Calculated properties

Formula & Space group & System & measured & Theory & Remark & Result \\
\hline
Ag1 Au1 Ti2 & P2/m, no. 10 & (2,2) superlattice & - & HISS & - & near-Fermi-level density of states (DOS, window half-width ≈ 0.4 eV) 0.489 states/eV per atom; spin polarization near the Fermi level -4.08 %; max. atomic spin moment m$_s$ 1.411 μ_B \\
Heusler TiCo$_2$Sn & Fm-3m, no. 225 & - & formation enthalpy -154 kJ/mol (powder, 298 K, high-temperature direct synthesis calorimetry) & RPA@PBEsol & doubtful: it includes the strain energy of another functional's geometry & ΔE$_f$ -0.38 eV/atom \\
Pt1 Se3 Ta1 Te1 & P3m1, no. 156 & - & - & HSE06+D3(BJ) & - & near-Fermi-level density of states (DOS, window half-width ≈ 0.4 eV) 0.281 states/eV per atom \\
Si3 Y1 & Cmcm, no. 63 & - & - & PET-OMAD-S (machine-learned potential) & - & volume per atom 18.4 Å³/atom \\
Mn2N & Pnnm & - & - & optB86b-vdW & - & total magnetic moment per atom 1.17 μB per atom \\
fluorite-type SnO$_2$ & - & - & SnO2 (rutile, P42/mnm): bulk modulus 218 GPa (K' fixed at 7) & GGA-PBEsol & - & bulk elastic modulus 208 GPa \\
SrAg2Al & Cmcm & - & - & PET-OMat-S (machine-learned potential) & - & volume per atom 24.2 Å³/atom \\
Al1 Ga1 S1 Se2 & Pmm2, no. 25 & (2,2) superlattice & - & GGA-PBEsol & doubtful & electron effective mass 0.25 mₑ \\